Computed values

We ran PBE+D3(BJ) on W3MoS8 (P-6m2) (at 1.5 GPa) and found that its volume is 16.9 Å³/atom.

We ran DFT (LDA) on stannite ZnCu2GeSe4 and found that its volume is 20.7 Å³/atom. In the lab, ZnCu2GeSe4 (I-42m) shows a volume of 21.73 Å³/atom (diffraction).

We ran DFT-r2SCAN on A15 Nb3Pt (Pm-3n) (-3% biaxial strain in the (111) plane) and found that its volume is 16.8 Å³/atom. As measured, unstrained Nb3Pt (Pm-3n) has a volume of 17.16 Å³/atom (diffraction).

We ran rigid-ion Morse (force field) on ZrTi3O8 (C222) (+3% uniaxial strain along [001]) and found that its volume is 12.2 Å³/atom.

We ran DFT-PBEsol on AuCs3Te (P6_3/mmc, #194) and found that its volume is 60.6 Å³/atom.

We ran SevenNet-l3i5 (machine-learned potential) on Fe2C (Pnnm) and found that its volume is 9.5 Å³/atom.

When ZrNbC (P3m1, #156) is calculated with SevenNet-l3i5 (machine-learned potential), the volume is 15.8 Å³/atom.

We ran GFN1-xTB (tight binding) on ReW3S4Se4 (P3m1, #156) (P = 4 GPa) and found that its volume is 16.9 Å³/atom.

When zinc-blende GaSb is calculated with PW91, the volume is 29.8 Å³/atom.

When GeSnO2 (P4mm) is calculated with rev-vdW-DF2, the volume is 16.0 Å³/atom.

When ScLuSi2S7 (C2, #5) (P = 8 GPa) is calculated with DFT-PBEsol, the volume is 19.4 Å³/atom.

When InBi (Pmmn) (-2% biaxial strain in the (001) plane) is calculated with PET-OMAD-S (machine-learned potential), the volume is 28.2 Å³/atom. In the lab, unstrained InBi (P4/nmm) shows a volume of 29.88 Å³/atom (diffraction).

When RuIrTi2Si4 (Pm, #6) is calculated with PET-OMat-S (machine-learned potential), the volume is 14.2 Å³/atom.

We ran PET-OMAD-S+D3(BJ) (machine-learned potential) on SnSi4C5 (R3m, #160) ((0001) biaxial strain, ε = +1.5%) and found that its volume is 11.5 Å³/atom.

We ran PET-OMat-S (machine-learned potential) on VTiCa2O6 (P4/mmm, #123) and found that its volume is 11.6 Å³/atom.

We ran optB88-vdW on CsSbP2O8 (P-3) and found that its volume is 15.8 Å³/atom. Experiment gives CsSbP2O8 (P-3) a volume of 15.50 Å³/atom (293 K, diffraction).

When SiGe3 (P-6m2, #187) is calculated with AM05, the volume is 22.3 Å³/atom.

We ran DFT-PBE on Ge3HfO8 (Immm) and found that its volume is 10.6 Å³/atom.

When Ag2Se (Pn-3m, #224) is calculated with DFT-r2SCAN, the volume is 30.0 Å³/atom. Experiment gives Ag2Se (P212121) a volume of 19.80 Å³/atom (diffraction).

We ran GFN1-xTB (tight binding) on SnSiGe2 (P-4m2) (-3% uniaxial strain along [100]) and found that its volume is 25.0 Å³/atom.

We ran SevenNet-l3i5 (machine-learned potential) on Li3NaC2O6 (C2/m, #12) (P = 12 GPa) and found that its volume is 8.4 Å³/atom.

When SiSn (R3m, #160) is calculated with GFN1-xTB (tight binding), the volume is 27.5 Å³/atom.

We ran DFT-PBE on SnNiCu2 (Cmcm, #63) ((001) biaxial strain, ε = -0.5%) and found that its volume is 13.9 Å³/atom. Experimentally, unstrained SnNiCu2 (Fm-3m) has a volume of 13.26 Å³/atom (diffraction).

When Mo3W2Al (Pm, #6) ((100) biaxial strain, ε = +1%) is calculated with DFT-r2SCAN, the volume is 15.8 Å³/atom.